Calculated properties

At the r2SCAN level, trigonal LiYAg2P2 [P-3m1, trigonal] shows a formation energy of -0.8 eV per atom. At the HSE06 level, orthorhombic ZnGaPO [Pca21, orthorhombic] shows a transverse speed of sound in a polycrystal of 3.175 km/s and an elastic Debye temperature of 420.5 K. According to BLYP, orthorhombic Ti2BN [Cmcm, orthorhombic] (shear strain of +2.25% between the [100] and [010] directions) has a density of states within about 0.2 eV of the Fermi level of 0.370 states/eV per atom. According to PBEsol, tetragonal LaAgMgCd4 [P4/mmm, tetragonal] has a density of states within about 0.2 eV of the Fermi level of 0.708 states/eV per atom. At the r2SCAN level, tetragonal YAu2 [I4/mmm, tetragonal] shows a computed band gap of 0.0 eV. At the r2SCAN+SOC level, monoclinic Pt2Ge2TeS [P21, monoclinic] (at 10 GPa) shows a computed smallest direct gap of 0.945 eV. At the r2SCAN level, rhombohedral SrMgSe2 [R-3m, rhombohedral] ((0001) biaxial strain, ε = +0.5%) shows a lattice constant a of 4.172 Å, a lattice constant c of 20.31 Å, a density of 4.390 g/cm³, a mean distance to the nearest neighbour of 2.885 Å, a shortest distance from Se to its first shell of neighbours of 2.821 Å and a longest distance from Se to its first shell of neighbours of 3.079 Å. According to PBEsol, orthorhombic Mg2ZnO3 [Cmc21, orthorhombic] has a highest zone-centre vibration of the computed cell of 552.9 cm⁻¹ and an energy of mixing from ZnO and MgO in the P63mc structure of -6.297 meV/atom. At the r2SCAN+D3(BJ) level, rhombohedral La6MoO12 [R-3, rhombohedral] shows a hole mass (harmonic mean over directions) of 2.813 m_e. At the HISS level, orthorhombic RbKH2I4 [I222, orthorhombic] shows a bulk modulus of 9 GPa. According to HISS, CsF2 [I4/mmm] has a lowest optical phonon at the zone centre (negative if imaginary) of 114.1 cm⁻¹. At the MACE-MPA-0 (machine-learned potential) level, hexagonal Mn2N [P63/mmc, hexagonal] ((0001) biaxial strain, ε = +1.2%) shows a volume of 9 Å³ per atom. According to HSE06+D3(BJ), orthorhombic PF3 [Ama2, orthorhombic] (remark: without LO-TO splitting) has a highest zone-center phonon of 867 cm⁻¹. According to HSE12s, BaPtSi3 [I4mm] has a density of states within about 0.4 eV of the Fermi level of 0.286 states/eV per atom and a highest zone-centre vibration of the computed cell of 352.1 cm⁻¹. At the PET-OMat-S (machine-learned potential) level, tetragonal LaOsSi3 [I4mm, tetragonal] shows a volume of 18 Å³ per atom. According to PBEsol, tetragonal Ti2NbZn3 [P4/mmm, tetragonal] has a lowest optical phonon at the zone centre (negative if imaginary) of 104.1 cm⁻¹, a resistivity from phonons at 300 K (in the basal plane) of 18.24 μΩ cm, a resistivity from phonons at 300 K (along c) of 44.08 μΩ cm, an electron-phonon coupling constant λ of 0.429 and an electrons' mean free path at 300 K of 5.142 nm. At the HSE06 level, orthorhombic Pt2Si [Immm, orthorhombic] shows a volume of 14 Å³ per atom. As measured, Pt2Si (I4/mmm) has a volume of 15.49 Å³/atom (diffraction). At the r2SCAN level, monoclinic Mg2Si2P3Bi [C2, monoclinic] shows a lattice constant a of 11.97 Å, a lattice constant b of 5.852 Å, a lattice constant c of 6.019 Å, a density of 3.629 g/cm³, a mean distance to the nearest neighbour of 2.374 Å and a β of the conventional cell of 118.0 °. At the r2SCAN level, cotunnite-type ZrO2 shows a volume of 10 Å³ per atom. As measured, ZrO2 (P21/c) has a volume of 11.70 Å³/atom (diffraction). At the r2SCAN level, β-BeO (+4.5% (110) biaxial strain, out-of-plane dimension fixed) shows a static dielectric constant of 8. Measurements on unstrained BeO (P63mc) find a static permittivity of 6.8 (ceramic). According to rVV10, trigonal CaMgVI6 [P312, trigonal] ((0001) biaxial strain, ε = -1%) has a magnetic moment of 0.3 μB per atom. According to GW (G₀W₀@r2SCAN), tetragonal LiYS2 [I-42d, tetragonal] has a computed band gap of 4.7 eV. At the LDA level, trigonal PdO2 [P-3m1, trigonal] (remark: doubtful: it relaxed to a cell whose proportions differ from the given one's by over 8%) shows a hole mass (harmonic mean over directions) of 3.624 m_e, a shear modulus (Hill average) of 53.87 GPa, a Young's modulus (Hill average) of 133.7 GPa, an elastic constant C11 of 355.3 GPa and an elastic constant C12 of 98.61 GPa. At the PBEsol level, tetragonal PbSiS4 [I-4, tetragonal] (remark: doubtful: two programs disagree under PBEsol) shows a mean lattice thermal conductivity at 300 K of 2.264 W/(m K), a lattice thermal conductivity across the c axis at 300 K of 2.003 W/(m K) and a mean lattice thermal conductivity at 300 K with a single isotope of each element of 2.275 W/(m K). According to r2SCAN+SOC, L10 NiPt [P4/mmm] has a density of states within about 0.2 eV of the Fermi level of 1.037 states/eV per atom, a largest spin moment on one atom of 0.891 μB and a largest orbital moment on one atom, in size of 0.075 μB. In the lab, Ni0.5Pt0.5 (alloy, Fm-3m) shows an ordered moment of 0.28 μB (for Ni, magnetic diffuse neutron scattering). According to rVV10, monoclinic ScBr2Cl [C2/m, monoclinic] (remark: doubtful) has an electron effective mass of 1.49 electron masses. According to AM05, tetragonal CuIn2 [P4/mmm, tetragonal] has a volume of 21 Å³ per atom. At the PBEsol+D3 level, NaLi2H3I2ClBr3 [P1] (remark: doubtful) shows an electron effective mass of 0.37 electron masses. According to PBEsol, tetragonal ordered Sr0.25Ca0.75S [P4/mmm, tetragonal] has a lowest optical phonon at the zone centre (negative if imaginary) of 72.72 cm⁻¹, a mean electronic relative permittivity of 5.123, a long-wavelength refractive index (mean over directions) of 2.263 and a birefringence (extraordinary less ordinary index) of 0.002. At the PET-MAD-S 1.6 (machine-learned potential) level, In2Ga3AlNP5 [Cm] shows a volume of 20 Å³ per atom. At the r2SCAN+D3(BJ) level, orthorhombic Mg4SO3 [Amm2, orthorhombic] (remark: doubtful) shows a hole mass (harmonic mean over directions) of 0.784 m_e. According to PBEsol, SnGe2SiO8 [C2/m] has a static dielectric constant of 15.